- N6TiW5 in P-6m2, #187: HSE06 calculated band gap 0.00 eV
- MgZn2O3 in I4/mmm, at 3 GPa: DD-RSH-CAM calculated band gap 4.87 eV; vs measured: MgZn2O3 (alloy, P63mc): band gap 3.99 eV (film, optical transmission)
- Sr2Ag in Pnnm: HISS lowest optical phonon at the zone centre (negative if imaginary) 39.91 cm⁻¹
- LuSbSe in I4/mmm: mBEEF formation energy -1.22 eV/atom
- LaNi2Ti in Amm2, #38: GAM mean Fermi velocity 1.750 10⁵ m/s
- Mg4Se5Zn in I-4m2, #119: PET-OMat-S (machine-learned potential) lowest optical phonon at the zone centre (negative if imaginary) 46.31 cm⁻¹, mean lattice thermal conductivity at 300 K 11.91 W/(m K), lattice thermal conductivity across the c axis at 300 K 13.66 W/(m K), mean lattice thermal conductivity at 300 K with a single isotope of each element 12.56 W/(m K)
- WMoS4 in P-6m2, +3% biaxial strain in the (0001) plane: GFN1-xTB (tight binding) (remark: doubtful: it relaxed to a cell whose proportions differ from the given one's by over 8%) volume 18.2 Å³/atom
- AlAs3Ga4N2 in R3m, #160, +1% isotropic strain within the (0001) plane: LDA volume 17.7 Å³/atom
- AuCrO2 in P63/mmc: r2SCAN (remark: not the ground state) net magnetic moment 0.75 μB/atom
- Zn4S2SeTe in I-42m: PBEsol calculated band gap 1.25 eV
- Si2Sn in I41/amd, #141, -1.5% isotropic strain within the (001) plane: PBEsol (remark: doubtful: the gap is so narrow that the bands may be crossed or inverted) calculated band gap 0.04 eV
- rock salt HfN, [110]–[001] shear strain: +5.4%: optB86b-vdW density of states within about 0.2 eV of the Fermi level 0.293 states/eV per atom, mean Fermi velocity 10.84 10⁵ m/s, Drude plasma energy (mean over directions) 9.077 eV, resistivity times mean free path, ρλ (mean over directions) 6.816 10⁻¹⁶ Ω m², shear stress 6.114 GPa; vs measured: HfN (Fm-3m): plasma energy 8.09 eV (film, 295 K, Drude-Lorentz fit to published optical spectra)
- Ag2CuTe4V in P-42m, #111: HISS calculated band gap 1.39 eV
- AuCu2Zn in P4/mmm, #123: PET-OMAD-S (machine-learned potential) formation energy -0.13 eV/atom
- Cl2HNa3 in P-3m1, #164: PBEsol elastic constant C13 14.60 GPa, elastic constant C33 42.31 GPa, elastic constant C44 16.15 GPa, Poisson's ratio (Hill average) 0.263, longitudinal speed of sound in a polycrystal 4.578 km/s, transverse speed of sound in a polycrystal 2.594 km/s
- HfO4Zr in Pmmn, #59, [010]–[100] shear strain: +1.5%: PBEsol lowest optical phonon at the zone centre (negative if imaginary) 37.40 cm⁻¹, mean lattice thermal conductivity at 300 K 3.378 W/(m K), mean lattice thermal conductivity at 300 K with a single isotope of each element 3.382 W/(m K)
- CaCd2Sr in Fm-3m, #225: PBEsol elastic Debye temperature 201.1 K
- CuSiZr in P-6m2, #187: SevenNet-0 (machine-learned potential) shear modulus (Hill average) 44.68 GPa, Young's modulus (Hill average) 119.7 GPa, elastic constant C11 204.9 GPa, elastic constant C12 99.10 GPa, elastic constant C13 102.8 GPa, elastic constant C33 129.5 GPa
- GaAlNP in R3m, +1% biaxial strain in the (0001) plane: PBEsol volume 15.7 Å³/atom
- Cl4Cu2Zn in P-42m, #111: PBEsol elastic Debye temperature 211.0 K
- Y2Ga2AlN5 in R3m: r²SCAN+rVV10 (remark: doubtful: it includes the strain energy of another functional's geometry) formation energy -1.07 eV/atom
- GaNZr2 in R-3m, #166: HSE06 formation energy -1.22 eV/atom
- WZ InP, -0.75% [1-100] uniaxial strain: PET-MAD-S 1.6 (machine-learned potential) (remark: without LO-TO splitting) highest zone-center phonon frequency 324 cm-1; vs measured: unstrained InP (zinc blende (B3), F-43m): highest zone-centre phonon 306.9 cm⁻¹ (confocal micro-Raman)
- Cu2CdSnTe4 in I-42m, -1.6% uniaxial strain along [001]: r²SCAN+rVV10 calculated smallest direct gap 0.194 eV